First-principles data

Within DFT (r2SCAN), the (001) face of ordered Sn0.25Ge0.25Si0.5 (space group No. 24) (remark: may be polar) is found to have a specific surface energy of 1.0 J m-2. Be2SeS (space group I-42d) was studied in r2SCAN+rVV10, where its shear modulus of elasticity equals 63 GPa and its Young's modulus equals 154 GPa. silicon dioxide (space group No. 122) (temperature: 600) was studied in Boltzmann equation in PET-MAD, on a structure that the potential relaxed and DFT didn't, where its average κL at 600 K (MLIP, BTE) equals 6.43 W/m-K, its κL along the highest-κL direction (BTE, MLIP, 600 K) equals 6.87 W/m-K, its Boltzmann-transport lattice thermal conductivity κl along the poorest-conducting direction at 600 K from a machine-learned force field equals 5.54 W/m-K, its lattice thermal conductivity anisotropy ratio κ_max/κ_min at 600 K (BTE, machine-learned potential) equals 1.24, its MLIP-BTE average κ_lat at 600 K with no isotope scattering equals 6.44 W/m-K and its mean relative phonon linewidth at 600 K (BTE, machine-learning potential) equals 4.50 %. Within DFT (r2SCAN), YOF (space group P-4) is found to have a cell volume per atom of 14 A^3/atom. Experiment gives YOF (R-3m) a volume of 13.10 Å³/atom (diffraction). CoScO3 (space group R3c) was studied in G0W0@r2SCAN, where its G0W0 Fermi surface complexity factor for holes equals 3.2, its G0W0 hole effective mass along the lightest direction equals 5.95 m_e, its G0W0 hole effective mass along the heaviest direction equals 8.47 m_e, its assured Nv*K* for holes from single-shot GW equals 3.2 and its assured hole density-of-states effective mass (G0W0) equals 11.03 m_e. Within r2SCAN+DMFT at 600 K with a fixed double counting, CoMnNiSi (space group No. 216) (double counting: fixed, bands: r2scan, kelvin: 600) is found to have a relative change in ρ at one-tenth of the assumed scattering rate of 13 %, a S²σ (paramagnetic, DMFT, T = 600 K) of 0.8 μW/(cm K²) and an electronic thermal conductivity κe in the paramagnetic state at 600 K from DMFT of 10.1 W/m-K. Hg2In4P5Se (space group No. 8) was studied in r2SCAN+rVV10, where its B0 equals 64 GPa. Within DFT (r2SCAN), indium sulphide (space group No. 70) (temperature: 300, carriers: electrons, doping: 19) is found to have an AMSET input longitudinal modulus of 92 GPa.